Simulation summary

| crystal | symmetry | system | theory | result | expt. |
|---|---|---|---|---|---|
| MoBO3 | R-3c, #167 | - | r²SCAN+U | enthalpy of formation -2.38 eV atom⁻¹ | - |
| BaNiO2 | Pnma, #62 | (101) surface plane, non-spin-polarized | r²SCAN+rVV10 | surface formation energy 1.42 J/m2 | - |
| Ac4SbSi2O8Br | P2_1/m, #11 | - | HSE06 | calculated band gap 2.91 eV | - |
| LiBaBO3 | P2_13, #198 | - | r2SCAN | bulk modulus 51 GPa | - |
| LaMn3Ti4O12 | Im-3, #204 | neutral O vacancy, O-rich conditions | r2SCAN | defect formation energy 5.83 eV | - |
| SrBiO2Cl | I4mm | - | r²SCAN+rVV10 | calculated band gap 2.29 eV | SrBiO2Cl (Cmcm): band gap = 3.5 eV (powder) |
| K2C2O4·H2O | C2/c, #15 | (101) surface plane | r2SCAN | surface formation energy 0.18 J/m2 | - |
| Ca6MgCu22 | R3m, #160 | - | r2SCAN | volume per atom 15.6 Å³/atom | - |
| BaCuSF | P4/nmm | - | r2SCAN | bulk modulus 67 GPa | - |
| ZnAlSbTe | R3m, #160 | - | HSE06+D3 | calculated band gap 2.16 eV | - |
| Ra2PO2N2H | P2_12_12_1, #19 | - | r²SCAN+D4 | shear modulus G 38 GPa; elastic modulus 97 GPa | - |
| Sr13LuCu27PdO28 | P1, #1 | - | B3LYP | enthalpy of formation -1.63 eV atom⁻¹ | - |
| Cu2MgSiTe4 | I-4, #82 | - | HSE06 with spin-orbit coupling | offset of the lowest direct bandgap above the fundamental bandgap (HSE06 hybrid functional with spin–orbit interaction) 0.17 eV; Eg(HSE06) − Eg(HSE06+SOC) 0.22 eV | - |
| Hf2GeTe2 | R-3m, #166 | - | r2SCAN | enthalpy of formation -0.87 eV atom⁻¹ | - |
| B2 RuAl | Pm-3m, #221 | (210) surface plane | PBEsol | surface formation energy 2.80 J/m2 | - |
| Li3Ta8Os3Ir5Sn5Ge3 | Pmm2, #25 | (100) surface plane | r2SCAN | surface formation energy 2.30 J/m2 | - |
| Ca5V3O13 | P-1, #2 | - | r²SCAN+U | enthalpy of formation -2.96 eV atom⁻¹ | - |
| Ba25TiF54 | P1, #1 | - | r2SCAN | calculated band gap 4.01 eV | - |
| kotoite (Mg3(BO3)2) | - | ion: Li, by: interstitial, directions: 1 | HSE06 (on a learned potential's structures, which DFT didn't relax again where its forces were small, with any size correction from that potential's own relaxations, and in HSE06's lattice) | HSE06 migration barrier of interstitial Li along the lowest-energy path 1.22 eV | - |
| Cd4B6O13 | I-43m, #217 | - | a calculation of effective masses (r²SCAN on HSE06's structure, without spin-orbit coupling) | abs(Ec↑ − Ec↓) 0.00 eV; splitting between the lowest and next conduction bands at the conduction band minimum 4.01 eV; minimum splitting between the top two valence bands near the VBM 0.00 eV; minimum eigenvalue of the hole effective-mass tensor 7.40 m₀; highest hole effective mass in any crystal direction 7.40 m₀; magnitude of the exchange splitting of the valence band edge 0.00 eV | - |
| Ag2Nb3S6 | Cmc2_1, #36 | (001) surface plane | r2SCAN | surface formation energy 0.62 J/m2 | - |
| AcHfPS2 | Pnma | (010) surface | r²SCAN+rVV10 | surface formation energy 0.94 J/m2 | - |
| Mg4Se3S | P-43m, #215 | neutral Mg vacancy | r²SCAN+rVV10 | net magnetic moment of the vacancy supercell relative to the pristine supercell 2 μ_B | - |
| Li2O | P-31m, #162 | - | HSE06 | calculated min. direct gap 4.98 eV | - |